Calculated properties

chalcopyrite CuGaTe2 / DFT-r2SCAN / calculated widest gap in the density of states around EF: 0.719 eV / calculated gap between the highest occupied and lowest unoccupied levels: 0.719 eV [measured: band gap 1.24 eV (300 K, p-type)]
Cd2MnS3 (Imm2), (010) face, 12.1 Å thick film / MACE-MPA-0 (machine-learned potential) / surface energy: 0.4 J m-2
InAl2As3 (P3m1), (11-20) face, 4.1 Å thick film / DFT-PBEsol / surface energy: 0.6 J m-2
BiTaSe4 (P2/m), 2D sheet, 1 monolayer / DFT (LDA) / calculated E_gap: 0.0 eV
InLiO (P4/mmm), neutral In_Li, 24-atom supercell, referenced to the pure elements / SevenNet-l3i5 (machine-learned potential) / formation enthalpy: 1.3 eV
Li8ZrO6 (R-3), N_O, dopant: N, 16.7% / DFT-PBEsol / a-axis lattice constant: 5.509 angstrom / lattice parameter c: 15.58 angstrom / mean distance between the dopant and its 7 nearest neighbours: 2.117 angstrom / ΔV_atom/V_atom: 2.926 %
Ga2TeSe (P-3m1) / PBE+D3(BJ) / average volume per atom: 27 Å³/atom
Ga2AlInO6 (R3) / DFT-PBE / ΔH_mix relative to GaAlO3 (R3c) and GaInO3 (R3c): 18.53 meV per atom
B2TaNbO8 (I-4m2), Hf_Ta, substitution level 1/4 / DFT-PBE / a-axis lattice constant: 6.302 angstrom / lattice parameter c: 5.527 angstrom / mean distance between the dopant and its 8 nearest neighbours: 2.141 angstrom / ΔV_atom/V_atom: 0.845 %
luzonite-type Al0.25Ga0.75As / GFN1-xTB (tight binding) / highest zone-center phonon frequency of the computed cell: 313.4 cm^-1 / ΔH_mix relative to GaAs (F-43m) and AlAs (F-43m): -22.88 meV per atom
ordered CdS0.2Te0.8 (Cm) / TPSS / hole effective mass (harmonic mean over directions): 0.193 mₑ
wurtzite AlAs, (11-20) face, 4.0 Å thick film / DFT-HSE06 / calculated E_gap: 2.7 eV [measured: bulk AlAs (F-43m): band gap 2.16 eV (298 K)]
gamma-AlH3 / DFT-PBE / a-axis lattice constant: 5.447 angstrom / lattice constant b: 7.422 angstrom / lattice parameter c: 5.805 angstrom [measured: a = 5.381, b = 7.356, c = 5.775 Å (293 K, diffraction, on the paper's own axes)]
rock-salt LiCl (Fm-3m), (110) surface, 5.4 Å film / PBE+D3(BJ) (remark: doubtful: it includes the strain energy of another functional's geometry) / surface energy: 0.6 J m-2
Zr6CN3 (R3), S substituting for N (site 1 of 3), 1 in 9 / DFT-PBE / energy of substitution: 0.9 eV
ordered Ga0.5Al0.5N (Pmn21), (100) face, 7.9 Å thick film / PET-OMat-S (machine-learned potential) / surface energy: 2.0 J m-2
SnSeS, (110)-cut slab, approximately 8 Å thick, {100} in cubic notation, with tellurium replacing the outermost sulfur / HSE06@PBE / ionization energy: 5.8 eV
TaReS2Te2 (Imm2), neutral Vac_S (next to 2 Re and 1 Ta), supercell of 24 atoms / DFT-r2SCAN / avg. 1NN radial relaxation around the defect (+ outward, − inward): -0.047 angstrom / maximum host-atom displacement: 0.153 angstrom
Ag2InGaTe4 (I-4) / DFT-r2SCAN / calculated widest gap in the density of states around EF: 0.755 eV / calculated gap between the highest occupied and lowest unoccupied levels: 0.755 eV [measured: AgGa0.5In0.5Te2 (alloy, I-42d): band gap 1.14 eV (film, optical absorption)]
MgZn4SSe4 (R3m), Bi substituting for Zn (site 2 of 4), 1 in 12 / r2SCAN+D3(BJ) / calculated widest gap in the density of states around EF: 1.370 eV / calculated gap between the highest occupied and lowest unoccupied levels: 0.673 eV
rutile TiO2 (P42/mnm), (110) surface, 12.9 Å film / rVV10 (remark: doubtful: it includes the strain energy of another functional's geometry) / surface energy: 0.7 J m-2 [measured: TiO2 (rutile, P42/mnm): mean surface energy 2.2 J/m² (calorimetry)]
In2GaPAs2 (Imm2) / DFT-PBE / calculated E_gap: 0.0 eV
SrAl2Si2 (P-3m1), (11-20) face, 8.4 Å thick film / PET-OMAD-S (machine-learned potential) / surface energy: 0.9 J m-2
IrCoCuAl3 (P4mm), neutral Vac_Cu, supercell of 24 atoms / DFT (LDA) / density of states N(E) averaged over approximately EF ± 0.4 eV: 0.361 states/eV per atom / largest atomic spin magnetic moment: 0.003 μB
TiVSiGe (Pmm2) / DFT-PBE / density of states N(E) averaged over approximately EF ± 0.4 eV: 0.690 states/eV per atom
Hf4S5ClSe2 (Cm), closely spaced impurity pair / r2SCAN+D3(BJ) / E(pair) − E(isolated defects): 0.002 eV
alpha-GeTe (R3m), (11-20) face, 8.3 Å thick film / DFT-PBE (remark: doubtful: it includes the strain energy of another functional's geometry) / surface energy: 0.2 J m-2
As (Cmce), 2D sheet, thickness of 4 layers / PBE+D3(BJ) (remark: doubtful: the k-mesh, or the interpolation on it, may be too coarse) / electron work function: 4.3 eV [measured: As (R-3m): work function 3.75 eV (polycrystal, not well substantiated, photoelectric)]
In3GaSe3S (Cm), 2D sheet, 1 monolayer / r2SCAN+D3(BJ) / energy of cleavage: 0.2 J m-2
ordered Sn0.25Ge0.375Si0.375 (P1), neutral Vac_Si (site 3 of 3), supercell of 32 atoms / DFT-PBE / avg. 1NN radial relaxation around the defect (+ outward, − inward): -0.342 angstrom / maximum host-atom displacement: 1.100 angstrom
InGaSSe (P3m1) / optB88-vdW / calculated smallest direct gap: 0.536 eV
Fe3Ge (Pm-3m) / DFT-PBEsol / density of states N(E) averaged over approximately EF ± 0.2 eV: 0.750 states/eV per atom / ⟨vF⟩: 2.438 10⁵ m/s / near-EF spin polarization: -62.51 % / largest atomic spin magnetic moment: 2.100 μB [measured: ordered moment 2.2 μB (for Fe, by magnetisation measurements)]